Calculated properties

zinc-blende AlAs (F-43m) was studied in SCAN+rVV10, where its volume equals 22.7 Å^3/atom. In the lab, it shows a volume of 22.67 Å³/atom (diffraction).
Within PET-MAD-S 1.6 (machine-learned potential), IrSiTa (No. 216) is found to have a volume of 17.4 Å^3/atom. When IrSiTa (Pnma) is measured, the volume is 14.64 Å³/atom (diffraction).